Calculated properties

[r2SCAN] Rh3PtAl4(110) (P4/mmm, no. 123), 8.3 Å thick: electron work function = 4.87 eV
[HSE06] Hf2Pt2Se3Te5 (Cm, no. 8), Te-site Sb (SbTe) (site 4 of 5), x_Sb = 10%: DOS near EF (about ±0.4 eV) = 0.148 states/eV per atom
[r2SCAN] ZrCl, neutral Cl-on-Zr antisite in a sheet, 36-atom cell: DOS near EF (about ±0.4 eV) = 0.444 states/eV per atom
[LDA] ordered ScSe0.25S0.75 (P6_3/mmc, no. 194), neutral missing Sc atom (VSc) (next to 3 S and 3 Se), 48-site supercell: DOS near EF (about ±0.4 eV) = 0.462 states/eV per atom
[HSE06] Ga4BP4Sb (R3m), (11-20) surface, 7.6 Å film (remark: doubtful: it includes the strain energy of another functional's geometry): E_surf = 0.43 J/m2
[HSE06] MnAgAl2 (P4/mmm), Cu substituting for Mn, 1 in 8: DOS near EF (about ±0.4 eV) = 0.258 states/eV per atom, spin polarisation of the electronic states near the Fermi level = -4.88 %, total magnetization of the cell = 23.17 μB, max. atomic spin moment ms = 3.770 μB
[r2SCAN] MgZrIrAl(110) (F-43m, no. 216), 4.5 Å thick (remark: doubtful: the gap is so narrow that the bands may be crossed or inverted): calculated bandgap energy = 0.10 eV
[PBEsol] ScAgZn2 (Fm-3m), (110) surface, 9.0 Å film: electron work function = 4.04 eV
[GAM] Ca4IrZn (C2/c), (001) surface, 11.0 Å film (remark: doubtful: it includes the strain energy of another functional's geometry): E_surf = 0.82 J/m2
[r2SCAN] IrCuAl6 (P4/mmm), neutral Al-on-Ir antisite, 32-atom cell: mean outward NN displacement Δr around the defect = 0.033 Å, maximum atomic displacement in the host lattice = 0.195 Å
[HSE06] TaMoRu3Pt3 (P-6m2, no. 187), Pt-site Cu (CuPt), 1 out of 9: DOS near EF (about ±0.4 eV) = 0.437 states/eV per atom
[HSE06] gamma-MnP4, P-site As (AsP) (site 8 of 8), 1 out of 32: calculated largest gap near EF = 1.700 eV, calculated HOMO-LUMO gap = 1.700 eV; vs observed: undoped MnP4 (monoclinic 8-layer (8L), C2/c): band gap = 0.28 eV (single crystal, thermal gap, twice the resistivity activation energy, resistivity vs temperature)
[PBEsol] zero-dimensional perovskite Cs4PbBr6 (R-3c, no. 167), Pb-site Bi (BiPb), 1 out of 4: substitution energy E_sub = 2.18 eV
[PBEsol] Pu2Ni2In (P4/mbm, no. 127) (remark: not the ground state): DOS near EF (about ±0.2 eV) = 3.254 states/eV per atom, spin polarisation of the electronic states near the Fermi level = 82.50 %, max. atomic spin moment ms = 4.642 μB
[PBEsol] ScPtZn (Cmcm), neutral B interstitial, 36-atom cell, from the pure elements: formation energy E_f = 1.46 eV
[r2SCAN] Y5Ir2Pb (Fmmm), neutral Ir vacancy (site 2 of 2), 32-atom cell, from the pure elements: formation energy E_f = 2.44 eV
[PET-MAD-S 1.6 (machine-learned potential)] Ca3Y3AsP2S3 (Cm, no. 8): formation energy per atom = -2.09 eV/atom
[r2SCAN] YNbO4(010) (P2/c, no. 13), 16.2 Å thick: E_surf = 1.45 J/m2
[HSE06] TiNbWAl(110) (P4mm, no. 99), 11.5 Å thick: electron work function = 4.70 eV
[PET-OMat-S (machine-learned potential)] HfZr5RuS (P1, no. 1): bulk modulus B = 108 GPa
[HISS] GeBi4Te7 (P-3m1, no. 164), Bi-site Ni (NiBi) (site 2 of 2), 1 out of 12 (remark: doubtful: the moment doesn't fit the electron count, so bands are partly filled on this k-mesh): calculated largest gap near EF = 1.095 eV, calculated HOMO-LUMO gap = 0.000 eV, total magnetization of the cell = 2.5 μB, max. atomic spin moment ms = 1.451 μB; vs observed: undoped GeBi4Te7 (P-3m1): band gap = 0.21 eV (powder, temperature dependence of resistivity in the intrinsic region)
[PBEsol] VCr3Al5 (Imm2): average distance between Cr and its 12 nearest neighbours = 2.660 Å
[r²SCAN+rVV10] NbNiCuAl (F-43m), (110) surface, 6.3 Å film: calculated bandgap energy = 0.00 eV
[r2SCAN] NbRuCu (I4mm), (110) surface, 6.8 Å film: DOS near EF (about ±0.2 eV) = 0.768 states/eV per atom